First-principles data

DFT (PBEsol) predicts that trigonal C1 Cd1 S1 Si1 (P3m1) has a bulk modulus K of 122 GPa. SevenNet-l3i5 (machine-learned potential) predicts that hexagonal Br3 Li1 Nb1 (P6_3/mmc) (remark: doubtful: it relaxed to a cell whose proportions differ from the given one's by over 8%) has a bulk modulus K of 20 GPa. SevenNet-l3i5 (machine-learned potential) predicts that rhombohedral bismuth nickelate (R3c) (remark: doubtful: it relaxed to a cell whose proportions differ from the given one's by over 8%) has a bulk modulus K of 109 GPa. MACE-MPA-0 (machine-learned potential) predicts that trigonal C6 Si5 Sn1 (P3m1) has a bulk modulus K of 194 GPa. MACE-MPA-0 (machine-learned potential) gives orthorhombic Mo1 N2 Zr3 (Imm2) a bulk modulus K of 172 GPa. DFT (r2SCAN) predicts that full-Heusler Co2MnGa has a bulk modulus K of 188 GPa. DFT (PBEsol) gives cubic nickel(II) sulfide (Fm-3m) a bulk modulus K of 158 GPa. When NiS (NiAs type, P63/mmc) is measured, the bulk modulus is 156 GPa (diamond-anvil powder XRD). DFT (PBEsol) gives rhombohedral CsGeBr3 (R3m) a bulk modulus K of 16 GPa. DFT (PBEsol) predicts that half-Heusler TiCoAs (F-43m) has a bulk modulus K of 181 GPa. DFT (PBEsol) predicts that Mg3Sb2 (P-3m1) (on the lattice of Mg3Bi2) has a bulk modulus K of 33 GPa. In experiments on unstrained Mg3Sb2 (trigonal CaAl2Si2-type, P-3m1), the bulk modulus is 38 GPa (300 K, equation of state fit to powder XRD). PET-OMat-S (machine-learned potential) gives trigonal Al4 As3 P1 (P3m1) a bulk modulus K of 69 GPa. SevenNet-0 (machine-learned potential) gives rhombohedral Ag4 Na1 P2 (R-3m) a bulk modulus K of 51 GPa.